{"compound": "SnSi4C2Ge3", "space_group": "Cm, no. 8", "system": "+1% uniaxial strain along [001]", "method": "PBE", "lattice constant a [Å]": 12.40, "lattice constant b [Å]": 3.583, "lattice constant c [Å]": 9.062, "density [g/cm³]": 4.483, "mean distance to the nearest neighbour [Å]": 2.110, "shortest distance from Sn to its first shell of neighbours [Å]": 2.249}
{"compound": "orthorhombic tridymite (SiO2)", "space_group": "C2221, no. 20", "method": "PBEsol", "lattice constant a [Å]": 5.002, "lattice constant b [Å]": 8.876, "lattice constant c [Å]": 8.318, "density [g/cm³]": 2.162, "mean distance to the nearest neighbour [Å]": 1.615, "shortest distance from Si to another atom [Å]": 1.610, "experiment": "a = 5.034, b = 8.755, c = 8.212 Å (diffraction, on the paper's own axes), density 2.26 g/cm³ (α-tridymite, natural mineral)"}
{"compound": "ordered Ge0.125Si0.875", "space_group": "Cm, no. 8", "method": "PBEsol", "lattice constant a [Å]": 12.80, "lattice constant b [Å]": 3.860, "lattice constant c [Å]": 6.684, "density [g/cm³]": 2.750, "mean distance to the nearest neighbour [Å]": 2.354, "β of the conventional cell [°]": 100.0}
{"compound": "PdCrO2", "space_group": "C2/m, no. 12", "system": "-1.5% biaxial strain in the (010) plane", "method": "PBE", "lattice constant a [Å]": 4.928, "lattice constant b [Å]": 3.015, "lattice constant c [Å]": 6.225, "density [g/cm³]": 7.070, "mean distance to the nearest neighbour [Å]": 1.972, "shortest distance from Pd to its first shell of neighbours [Å]": 2.000}
{"compound": "Cu2AuIn", "space_group": "F-43m, no. 216", "system": "at 8 GPa", "method": "PBEsol", "lattice constant a [Å]": 6.149, "density [g/cm³]": 12.54, "mean distance to the nearest neighbour [Å]": 2.662, "shortest distance from In to its first shell of neighbours [Å]": 2.662, "longest distance from In to its first shell of neighbours [Å]": 2.662, "change in volume [%]": -5.032}
{"compound": "thortveitite-type Mg2P2O7", "system": "+1.6% biaxial strain in the (001) plane", "method": "PBEsol", "lattice constant a [Å]": 6.550, "lattice constant b [Å]": 8.435, "lattice constant c [Å]": 4.460, "density [g/cm³]": 3.091, "mean distance to the nearest neighbour [Å]": 1.633, "shortest distance from P to its first shell of neighbours [Å]": 1.532, "experiment": "unstrained Mg2P2O7 (monoclinic, P21/c): density 3.058 g/cm³"}
{"compound": "ZnAl2Se4", "space_group": "I-4, no. 82", "system": "-3% uniaxial strain along [001]", "method": "PBE", "lattice constant a [Å]": 5.689, "lattice constant c [Å]": 10.65, "density [g/cm³]": 4.192, "mean distance to the nearest neighbour [Å]": 2.428, "shortest distance from Al to its first shell of neighbours [Å]": 2.415, "longest distance from Al to its first shell of neighbours [Å]": 2.425, "experiment": "unstrained ZnAl2Se4 (I-4): density 4.37 g/cm³ (direct experimental density, not x-ray); unstrained ZnAl2Se4 (defect chalcopyrite, I-4): a = 5.503, c = 10.9 Å (298 K)"}
{"compound": "RuNiAl3", "space_group": "I4mm, no. 107", "system": "at 5 GPa", "method": "PBE", "lattice constant a [Å]": 3.058, "lattice constant c [Å]": 13.89, "density [g/cm³]": 6.155, "mean distance to the nearest neighbour [Å]": 2.512, "shortest distance from Ni to its first shell of neighbours [Å]": 2.472, "longest distance from Ni to its first shell of neighbours [Å]": 3.058}
{"compound": "TiVO4", "space_group": "Cmmm, no. 65", "system": "+1% biaxial strain in the (010) plane", "method": "PBEsol", "lattice constant a [Å]": 6.505, "lattice constant b [Å]": 6.477, "lattice constant c [Å]": 2.903, "density [g/cm³]": 4.420, "mean distance to the nearest neighbour [Å]": 1.929, "shortest distance from Ti to its first shell of neighbours [Å]": 1.944}
{"compound": "W5Ni", "space_group": "Cmmm, no. 65", "system": "at 7.5 GPa", "method": "PBEsol", "lattice constant a [Å]": 3.199, "lattice constant b [Å]": 12.77, "lattice constant c [Å]": 4.293, "density [g/cm³]": 18.52, "mean distance to the nearest neighbour [Å]": 2.622}
{"compound": "Ga2Al2N3As", "space_group": "P3m1, no. 156", "method": "PBE", "lattice constant a [Å]": 3.321, "lattice constant c [Å]": 11.38, "density [g/cm³]": 4.740, "mean distance to the nearest neighbour [Å]": 2.014, "shortest distance from Ga to its first shell of neighbours [Å]": 1.989, "longest distance from Ga to its first shell of neighbours [Å]": 2.015}
{"compound": "C40 CrSi2", "method": "PBE", "lattice constant a [Å]": 4.405, "lattice constant c [Å]": 6.361, "density [g/cm³]": 5.042, "mean distance to the nearest neighbour [Å]": 2.471, "shortest distance from Cr to another atom [Å]": 2.473, "experiment": "a = 4.422 Å, density 5 g/cm³ (hexagonal, theoretical density)"}